With HISS, we obtain for BaFeCoP2 (F222, orthorhombic) a density of states within about 0.4 eV of the Fermi energy of 0.270 states/eV per atom. With PET-OMat-S (machine-learned potential), we obtain for LaRuMnSi2 (I-4m2) an enthalpy of formation of -0.72 eV/atom. Calculations on Hg2Zn5S7 (I-4m2) (-2% biaxial strain in the (001) plane) with PBEsol yield a me* of 0.13 mₑ. Calculations on FeCoIn (P3m1, trigonal) with PET-OMat-S (machine-learned potential) yield an enthalpy of formation of 0.17 eV/atom. With PBEsol, we obtain for NbAl5 (R32) an enthalpy of formation of -0.24 eV/atom. With PBEsol+D3, we obtain for silver aluminum oxide (P63/mmc, hexagonal) an average volume per atom of 10.8 Å^3/atom. In experiments on it, the volume is 11.09 Å³/atom (diffraction). With HSE06, we obtain for Fe6PtPdNi2 (P4mm, tetragonal) (biaxially strained by -4.5% in the (001) plane) a net spin moment of 2.03 μB per atom. Calculations on Zr2BN (Cmcm) with r2SCAN yield a bulk modulus of 210 GPa. With RPA@r2SCAN, we obtain for CoPtPd2Si5 (P3m1) an enthalpy of formation of -0.20 eV/atom. With HSE06, we obtain for TaCr2Mo8 (C2/m, monoclinic) a density of states within about 0.4 eV of the Fermi energy of 0.431 states/eV per atom. With PBEsol, we obtain for In5PBi2Sb2 (I-4m2, tetragonal) an average volume per atom of 33.8 Å^3/atom. With PET-MAD-S 1.6+D3(BJ) (machine-learned potential), we obtain for As2SO2 (C2, monoclinic) (biaxially strained by +1.5% in the (001) plane) an average volume per atom of 19.8 Å^3/atom. With MACE-MPA-0+D3(BJ) (machine-learned potential), we obtain for ScAuP2Se6 (P-31c) a softest optical mode frequency at q = 0 (negative if unstable) of -47.91 cm-1. Calculations on SbNO2H6 (Cmmm, orthorhombic) with LDA yield a density of states within about 0.2 eV of the Fermi energy of 0.552 states/eV per atom. With rev-vdW-DF2, we obtain for CeOI2 (R3m, rhombohedral) a calculated Eg of 0.21 eV. Calculations on GeSi3C3Sn (P3m1, trigonal) (-2% uniaxial strain parallel to [0001]) with rMS-RPBEl (remark: doubtful) yield a strain-induced change in total energy of 5.085 meV atom⁻¹. Calculations on La2SbSe (Fd-3m, cubic) ((001) plane strained biaxially by +2.4%, remaining dimensions unchanged) with HSE06 yield a density of states within about 0.4 eV of the Fermi energy of 0.356 states/eV per atom. Calculations on tetrataenite (NiFe) with PBEsol yield a density of states within about 0.2 eV of the Fermi energy of 0.645 states/eV per atom, a mean carrier speed at the Fermi energy of 4.546 10⁵ m/s, a spin polarization near EF of -30.97 % and a max. atomic spin moment ms of 2.533 Bohr magnetons. Measurements on Fe0.5Ni0.5 (alloy, Fm-3m) find an ordered moment of 2.6 μB (for Fe, neutron diffraction and magnetometry). With evGW0@r2SCAN, we obtain for aluminium sulfide (I41md, tetragonal) (in the Al2Se3 lattice) a calculated Eg of 5.21 eV. Experiment gives unstrained Al2S3 (P61) a band gap of 4.1 eV. Calculations on LuBiO3 (R3c, rhombohedral) with HSE06 yield an enthalpy of formation of -2.36 eV/atom. Calculations on KBi2NbO6 (R3, rhombohedral) with MACE-MPA-0 (machine-learned potential) yield a softest optical mode frequency at q = 0 (negative if unstable) of 67.13 cm-1. With PBEsol, we obtain for TaNb4Ru5 (P2/m, monoclinic) (+0.8% uniaxial strain parallel to [001]) (remark: doubtful) a strain-induced change in total energy of 0.625 meV atom⁻¹. With LDA, we obtain for C32H34N2O2S2 (P-1, triclinic) (remark: doubtful: it includes the strain energy of another functional's geometry) an enthalpy of formation of -0.16 eV/atom. With HSE06, we obtain for CsRb2RhO4 (I-4m2) (-3% uniaxial strain along [001]) a mean lateral strain ε_lat of 0.517 %. Calculations on PbHgS2 (P3m1, trigonal) with PET-OMat-S (machine-learned potential) yield an enthalpy of formation of -0.31 eV/atom. With r2SCAN, we obtain for Zn7S3Se4 (Imm2, orthorhombic) (biaxially strained by +1% in the (001) plane) a longest center-to-vertex distance in the Se coordination polyhedron of 2.460 Å and a strain perpendicular to the (001) plane of -1.200 %. Calculations on Ti2ZrCo3 (P4/mmm, tetragonal) with PBEsol yield a density of states within about 0.2 eV of the Fermi energy of 0.882 states/eV per atom, a GH of 57.02 GPa, a Hill-averaged Young's modulus of 155.0 GPa, an elastic modulus C11 of 252.3 GPa, an elastic modulus C12 of 172.4 GPa and an elastic modulus C13 of 122.7 GPa. With M11, we obtain for YCu2BiO2Se2 (Cm, monoclinic) a calculated Eg of 6.75 eV. With r2SCAN, we obtain for Ca2WSeO8 (P2/c, monoclinic) (+1.5% uniaxial strain parallel to [100]) an average volume per atom of 12.9 Å^3/atom. With r2SCAN, we obtain for HgBeS2 (R3m) a me* of 0.17 mₑ. With PET-OMat-S+D3(BJ) (machine-learned potential), we obtain for CsKSn2As2 (P3m1, trigonal) a bulk modulus of 27 GPa. Calculations on TiVSn2S8 (P2/m, monoclinic) with LDA yield a density of states within about 0.4 eV of the Fermi energy of 0.407 states/eV per atom, a spin polarization near EF of 35.56 % and a max. atomic spin moment ms of 0.708 Bohr magnetons.